Computed values

TaNbO5 (space group Pm) / GGA-PBE / formation energy: -2.8 eV/atom
rhombohedral barium titanate (space group R3m) / GGA-PBE (remark: without LO-TO splitting) / highest zone-center phonon frequency: 540 cm-1; vs lab value: highest zone-centre phonon = 522 cm⁻¹ (single crystal, Raman scattering)
tetragonal ordered MgS0.5Se0.5 (space group P4/mmm), +0.75% uniaxial strain along [110] / GGA-PBEsol / mean transverse strain: -0.158 %
cubic iron arsenide (FeAs) (space group F-43m) / PET-OMat-S (machine-learned potential) (remark: without LO-TO splitting) / highest zone-center phonon frequency: 311 cm-1
zinc blende lithium bromide / PBE0@PBE / computed smallest direct gap: 6.912 eV; vs lab value: LiBr (Fm-3m): band gap = 7.6 eV
monoclinic Mg4CdCuO6 (space group P2/m) / mBJ / net magnetic moment: 0.1 μB/atom
trigonal Mg4As2S (space group P3m1), P3m1 order with 25% unlike pairs / PW91 / density of states within about 0.4 eV of the Fermi level: 0.262 states/eV per atom / energy relative to the P-6m2 order with 100% unlike pairs: 95.44 meV/atom
hexagonal SmOs3Pb2 (space group P6/mmm), at 3 GPa / GGA-PBEsol / net magnetic moment: 0.8 μB/atom
SnPbSeTe (space group P21/m), +2.4% biaxial strain in the (100) plane / PET-OMAD-S (machine-learned potential) / energy relative to the unstrained cell: 7.705 meV/atom / mean in-plane stress, positive in tension: 1.537 GPa
tetragonal Cs2AuBiI6 (space group P4/mmm) / r²SCAN (remark: doubtful) / density of states within about 0.2 eV of the Fermi level: 0.140 states/eV per atom
monoclinic ordered PtNiGe0.5Si1.5 (space group Pm), +1.6% biaxial strain in the (001) plane, other dimensions held / GGA-PBEsol / density of states within about 0.2 eV of the Fermi level: 0.338 states/eV per atom / energy relative to the unstrained cell: 8.756 meV/atom / mean in-plane stress, positive in tension: 6.238 GPa
rhombohedral ordered AlP0.5As0.5 (space group R3m) / GGA-PBEsol / lowest optical phonon at the zone centre (negative if imaginary): 85.22 cm⁻¹ / mean electronic relative permittivity: 8.899 / long-wavelength refractive index (mean over directions): 2.983 / birefringence (extraordinary less ordinary index): 0.000
trigonal ruthenium disulfide (RuS2) (space group P-3m1) / PBE+D3(BJ) / formation energy: -0.3 eV/atom; vs lab value: RuS2 (Pa-3): formation enthalpy = -206 kJ/mol
tetragonal silica (SiO2) (space group P41212), at 4 GPa / PBE+D3(BJ) / computed band gap: 5.9 eV; vs lab value: SiO2 (phase not stated) at ambient pressure: band gap = 9.0 eV (300 K)
Sn3N4 (space group I-43d) / LDA (remark: doubtful) / hole mass (harmonic mean over directions): 1.042 m_e
trigonal Ru2PtAg (space group P3m1), -3% biaxial strain in the (0001) plane / r²SCAN (remark: doubtful) / energy relative to the unstrained cell: 47.94 meV/atom
monoclinic HfSSe (space group P2/m), +0.75% biaxial strain in the (100) plane / PBE+D3(BJ) / lowest optical phonon at the zone centre (negative if imaginary): 57.64 cm⁻¹
cubic cesium lead iodide / WC / computed band gap: 1.2 eV
monoclinic GeCSi6 (space group Pm) / GFN1-xTB (tight binding) / density of states within about 0.2 eV of the Fermi level: 0.076 states/eV per atom
tetragonal ordered Mg0.5Hg0.5Br2 (space group P-4m2) / PBE+D3 / mean electron effective mass: 0.43 m_e
rhombohedral Cs2TlGaBr3F3 (space group R3m) / PET-MAD-S 1.6 (machine-learned potential) / volume: 28 Å³/atom
rock-salt TiN (space group Fm-3m) / GGA-PBEsol / density of states within about 0.2 eV of the Fermi level: 0.401 states/eV per atom / mean Fermi velocity: 7.371 10⁵ m/s
orthorhombic HgInGaSe4 (space group Aem2), at 2 GPa / HSE06@PBE / computed smallest direct gap: 1.145 eV
monoclinic ordered In0.25Ga0.75P0.25As0.75 (space group Pm) / HSE06@PBE / computed smallest direct gap: 0.881 eV